DFT results

PBEsol predicts that the (001) surface of rock-salt RbCl [Fm-3m] (6.5 Å film) has an E_vac − E_CBM of 1.23 eV. Experimentally, RbCl (Fm-3m) has an electron affinity of 0.5 eV (film, photoelectric yield with synchrotron radiation).

PBE predicts that the (001) surface of monoclinic HfO2 [P21/c] (5.2 Å film) has an ionization potential of 7.08 eV.

PBEsol gives TaTiSi4 [P2/c] a smallest interatomic separation of 2.490 Å.

rVV10 gives a sheet of 2H-WTe2 [P63/mmc] (2 layers) an E_vac − E_CBM of 3.82 eV.

HSE06@PBE gives a (100)-oriented surface of GeSi5 [I-4m2] (3.9 Å thick hydrogen-passivated film) an ionization potential of 5.48 eV.

vdW-DF-C09 predicts that a (11-20)-oriented surface of nickeline (NiAs) (3.6 Å thick film) has an electronic density of states near the Fermi level (within about 0.4 eV) of 0.547 states/eV per atom.

r2SCAN predicts that MoNb2TiSi8 [C222] has a heat of formation of -0.47 eV per atom.

PBEsol gives AlFeMo [I4mm] a cell volume per atom of 12.9 Å³/atom.

PBEsol predicts that Nb2LiNaO6 [R3] has a calculated band gap of 3.20 eV.

PBE gives a C_{i}^× center in Ru6MoNb [P4/mmm] (32-atom simulation cell, +2% equibiaxial strain parallel to (001)) a largest atomic shift in the host crystal of 0.111 Å.

PBE predicts that AgCu2TeS3Cl [Cm] has a mean interatomic distance between copper and its 4 nearest neighbouring atoms of 2.350 Å and a mean interatomic distance between silver and its 4 nearest neighbouring atoms of 2.600 Å.

LDA gives VWNb2O8 [P2/m] a cell volume per atom of 10.8 Å³/atom.